- Ba2FeCu3Ga10 [No. 8], P = 2.5 GPa: DFT (PBEsol) DOS within ~0.4 eV of EF 0.382 states/eV per atom
- ZrCo6Ge4Si2 [No. 187], biaxially strained by +1% in the (0001) plane: r2SCAN meta-GGA DOS within ~0.4 eV of EF 0.569 states/eV per atom, strain energy per atom 2.644 meV per atom, half-trace of the in-plane stress tensor (compression negative) 3.454 GPa
- ordered TiSe1.5Te0.5 [No. 187]: SCAN+rVV10 DOS within ~0.4 eV of EF 0.559 states/eV per atom
- TiBi2 [Pnma]: DFT-LDA DOS within ~0.4 eV of EF 0.675 states/eV per atom
- W3TaS6Te2 [No. 44]: rVV10 DOS within ~0.4 eV of EF 0.337 states/eV per atom
- PbHgTe2 [No. 12]: DFT (PBEsol) DOS within ~0.4 eV of EF 0.338 states/eV per atom
- WIr2Co [No. 139], parallel spin alignment: DFT (PBEsol) DOS within ~0.4 eV of EF 0.850 states/eV per atom, near-EF spin polarization -15.52 %, largest single-site spin moment (m_max) 1.190 Bohr magnetons
- MnCo3Al2 [No. 164], -1.5% uniaxial deformation along [0001]: MS1 DOS within ~0.4 eV of EF 0.398 states/eV per atom, near-EF spin polarization 59.89 %, largest single-site spin moment (m_max) 2.849 Bohr magnetons
- PdNi4Cu4In3 [No. 156], P = 9 GPa: BLYP DOS within ~0.4 eV of EF 0.480 states/eV per atom
- cadmium tin arsenide (CdSnAs2) [No. 40]: DFT (PBEsol) DOS within ~0.4 eV of EF 0.137 states/eV per atom
- Ag2PF8 [No. 12]: r2SCAN+D3(BJ) DOS within ~0.4 eV of EF 0.230 states/eV per atom
- MnAl12 [No. 204], +1.5% uniaxial deformation along [111]: HSE06 hybrid DFT DOS within ~0.4 eV of EF 0.203 states/eV per atom
- ordered Ba0.5Sr0.5Si2 [No. 191], in the unit cell of BaCaSi4: DFT (PBEsol) DOS within ~0.4 eV of EF 0.475 states/eV per atom
- CrPd9Au2 [I4/mmm], I4/mmm order with 56% unlike pairs: r2SCAN meta-GGA DOS within ~0.4 eV of EF 1.183 states/eV per atom, near-EF spin polarization 21.95 %
- Ni6Au2SnPb11 [No. 6]: r2SCAN+rVV10 DOS within ~0.4 eV of EF 0.457 states/eV per atom
- La2BiTe [Cmme], +0.75% biaxial strain in the (001) plane: BEEF-vdW DOS within ~0.4 eV of EF 0.737 states/eV per atom
- La2PdPtGa4Al8 [No. 139]: DFT (PBEsol) DOS within ~0.4 eV of EF 0.224 states/eV per atom, polycrystalline shear modulus in the Voigt-Reuss-Hill approximation 53.06 GPa, Hill-averaged Young's modulus 134.9 GPa, c11 150.4 GPa, c12 71.35 GPa, c13 69.11 GPa
- FeCo4Ni8 [No. 12], P = 2 GPa: BEEF-vdW DOS within ~0.4 eV of EF 1.092 states/eV per atom, near-EF spin polarization -67.35 %, largest single-site spin moment (m_max) 2.641 Bohr magnetons
- TiNi2Si3 [No. 139]: MS1 DOS within ~0.4 eV of EF 0.430 states/eV per atom
- NbSi5CGe5 [No. 156]: DFT-LDA DOS within ~0.4 eV of EF 0.395 states/eV per atom
- Ti4Ru2NiAl9 [P4mm], +2% uniaxial strain along [001]: DFT-LDA DOS within ~0.4 eV of EF 0.708 states/eV per atom
- TaRuCoGa [No. 215]: AM05 DOS within ~0.4 eV of EF 0.569 states/eV per atom, near-EF spin polarization 8.34 %, largest single-site spin moment (m_max) 0.540 Bohr magnetons
- UAu2 [No. 65], under biaxial strain of +3% in the (001) plane, other dimensions fixed: r2SCAN meta-GGA DOS within ~0.4 eV of EF 0.911 states/eV per atom, largest single-site spin moment (m_max) 2.745 Bohr magnetons, strain energy per atom 33.88 meV per atom, half-trace of the in-plane stress tensor (compression negative) 8.062 GPa [experiment: unstrained UAu2 (P6/mmm): ordered moment = 1 μB (for U, 2 K, magnetometry and neutron diffraction)]
- Li7Mg5Ni4Ag2 [No. 8], biaxially strained by +0.5% in the (001) plane: HSEsol DOS within ~0.4 eV of EF 0.317 states/eV per atom
- Ti2SiMoC4 [No. 156], biaxially strained by -1% in the (0001) plane: HSE06 hybrid DFT DOS within ~0.4 eV of EF 0.253 states/eV per atom
- FeRhPd2 [No. 123], UUD spin structure: DFT (PBEsol) DOS within ~0.4 eV of EF 1.125 states/eV per atom, near-EF spin polarization -1.17 %, largest single-site spin moment (m_max) 3.111 Bohr magnetons
- CrPd [No. 123]: DFT-LDA DOS within ~0.4 eV of EF 1.210 states/eV per atom, largest single-site spin moment (m_max) 1.869 Bohr magnetons, E_MCA (positive: easy axis, negative: easy plane) 0.013 meV per atom, K_MCA (> 0 for an easy axis) 0.158 MJ/m³, orbital magnetic moment of the most magnetic element -0.007 Bohr magnetons
- TaNb2Mo2W6 [No. 8], under biaxial strain of -3% in the (100) plane, other dimensions fixed: DFT (PBEsol) DOS within ~0.4 eV of EF 0.429 states/eV per atom, strain energy per atom 62.37 meV per atom, half-trace of the in-plane stress tensor (compression negative) -22.37 GPa
- Mn5Co6Si [No. 71], biaxially strained by +1.5% in the (001) plane: DFT (PBEsol) DOS within ~0.4 eV of EF 0.696 states/eV per atom, near-EF spin polarization 72.47 %, largest single-site spin moment (m_max) 2.728 Bohr magnetons, half-trace of the in-plane stress tensor (compression negative) 6.382 GPa
- Mg4La2NdAg4 [Immm]: DFT (PBEsol) (remark: doubtful: the run may have ended in a false, metastable or unconverged electronic or spin state) DOS within ~0.4 eV of EF 1.583 states/eV per atom, near-EF spin polarization 52.98 %
- In8Ge3 [No. 12], under biaxial strain of +3.6% in the (001) plane, other dimensions fixed: vdW-DF-C09 (remark: doubtful) DOS within ~0.4 eV of EF 0.477 states/eV per atom
- Pd8InSn2 [No. 12], in the unit cell of Au8InSn2: DFT (PBEsol) DOS within ~0.4 eV of EF 0.495 states/eV per atom, polycrystalline shear modulus in the Voigt-Reuss-Hill approximation 19.53 GPa, Hill-averaged Young's modulus 52.17 GPa, ν (Hill average) 0.336, longitudinal wave velocity of the polycrystalline aggregate 2.840 km/s, transverse acoustic velocity vT in polycrystalline form 1.413 km/s